Calculated properties

Calculations on Bi2Te3 (P-31c) with r2SCAN+D4 yield an atomic volume of 37.0 Å^3/atom. As measured, Bi2Te3 (R-3m) has a volume of 33.95 Å³/atom (diffraction). With DFT (r2SCAN), we obtain for monoclinic NbS2Br2 (C2/m) an atomic volume of 25.9 Å^3/atom. With DFT (r2SCAN), we obtain for tetragonal Ba4LaIn2HfO10 (P4/mmm) (without spin polarization) an atomic volume of 16.8 Å^3/atom. With r2SCAN+rVV10, we obtain for monoclinic Hg2AlBr5 (P21) an atomic volume of 31.8 Å^3/atom. Calculations on Cd2Au2O7 (Imma) with DFT (r2SCAN) yield an atomic volume of 12.1 Å^3/atom. Calculations on tetragonal YBi2CuO4Cl2 (I-4m2) with hybrid DFT (HSE06) yield an atomic volume of 17.3 Å^3/atom. With r2SCAN+rVV10, we obtain for monoclinic In2Se5 (Cc) an atomic volume of 27.7 Å^3/atom. Calculations on VGaAl2 (I-4m2) with r2SCAN+rVV10 yield an atomic volume of 14.2 Å^3/atom. With r2SCAN+rVV10, we obtain for cubic CsBI4 (F-43m) an atomic volume of 51.9 Å^3/atom. Calculations on rhombohedral CdAl4As4S (R3m) with DFT (r2SCAN) yield an atomic volume of 23.2 Å^3/atom. With DFT (r2SCAN), we obtain for monoclinic RbScAl4CTeSe5 (Cm) an atomic volume of 23.9 Å^3/atom. With r2SCAN+rVV10, we obtain for Sc2S3 (P21/m) an atomic volume of 21.1 Å^3/atom. With r2SCANh, we obtain for triclinic Zn16GaGe8Si8As31 (P1) an atomic volume of 21.9 Å^3/atom. With r2SCAN0, we obtain for rhombohedral K2Y3BO4N2 (R-3m) an atomic volume of 15.2 Å^3/atom. With r2SCAN+rVV10, we obtain for cubic Ag3NbS4 (P-43n) an atomic volume of 21.7 Å^3/atom. Calculations on hexagonal Zr3SiC2N2 (P63mc) with DFT (r2SCAN) yield an atomic volume of 12.1 Å^3/atom.